Computed values

HSE06 hybrid DFT gives CaPt3O6 in #65 a calculated Eg^dir of 1.11 eV and a bandgap calculated with spin–orbit coupling (SOC) of 1.03 eV.
HSE06 hybrid DFT predicts that Cs6Ge2O7 in #14 has a calculated Eg^dir of 4.65 eV.
HSE06 hybrid DFT gives normal spinel MgIn2S4 a calculated Eg^dir of 2.75 eV.
r2SCAN meta-GGA gives half-Heusler HfCoBi in #216 a calculated Eg^dir of 1.65 eV and a bandgap calculated with spin–orbit coupling (SOC) of 1.11 eV.
HSE06 hybrid DFT predicts that Bi3In5S12 in #2 has a calculated Eg^dir of 2.18 eV, a bandgap calculated with spin–orbit coupling (SOC) of 1.97 eV, a crystal density of 5.63 g/cm3 and an energy above the convex hull of competing phases of 16 meV atom⁻¹.
r²SCAN0 gives Bi11MnF36 in #5 a calculated Eg^dir of 5.24 eV, a crystal density of 8.22 g/cm3 and an energy above the convex hull of competing phases of 33 meV atom⁻¹.
HSE06+D3 predicts that HgGa4As4Se in #160 has a calculated Eg^dir of 1.14 eV, a bandgap calculated with spin–orbit coupling (SOC) of 1.02 eV, a crystal density of 6.18 g/cm3 and an energy above the convex hull of competing phases of 16 meV atom⁻¹.
r²SCAN+rVV10 gives Bi4As2S3 in #164 a calculated Eg^dir of 0.93 eV.
r²SCANh gives ZrNiSn half-Heusler a calculated Eg^dir of 1.52 eV, a bandgap calculated with spin–orbit coupling (SOC) of 0.88 eV, a crystal density of 7.87 g/cm3 and an energy above the convex hull of competing phases of -221 meV atom⁻¹. Experiment gives ZrNiSn (F-43m) a smallest direct gap of 1.0 eV (half-Heusler, single crystal, optical reflectivity with Kramers-Kronig analysis), a band gap of 0.5 eV (half-Heusler, single crystal, angle-resolved photoemission spectroscopy) and a density of 7.81 g/cm³ (MgAgAs type, X-ray density, X-ray powder diffraction).
HSE06 hybrid DFT predicts that Nd2W3O12 in #60 (remark: 4f levels left out) has a calculated Eg^dir of 6.16 eV and a bandgap calculated with spin–orbit coupling (SOC) of 6.07 eV.
HSE06 hybrid DFT gives Cs2ZrO3 in #63 a calculated Eg^dir of 5.40 eV.
HSE06 hybrid DFT predicts that BaZn2O3 in Cmc21 has a calculated Eg^dir of 3.53 eV.
HSE06 hybrid DFT gives LuInO3 in P63cm a calculated Eg^dir of 3.56 eV.
HSE06+D3 gives CuInSnSe4 in #82 a calculated Eg^dir of 1.34 eV, a bandgap calculated with spin–orbit coupling (SOC) of 1.23 eV, a crystal density of 5.73 g/cm3 and an energy above the convex hull of competing phases of 24 meV atom⁻¹. As measured, CuInSnSe4 (tetragonal) has a band gap of 0.71 eV and a density of 5.7 g/cm³ (experimental).
HSE06 hybrid DFT predicts that Cs2PbO2 in P-1 has a calculated Eg^dir of 2.69 eV.
HSE06 hybrid DFT predicts that Li2TiN2 in P-3m1 has a calculated Eg^dir of 2.60 eV.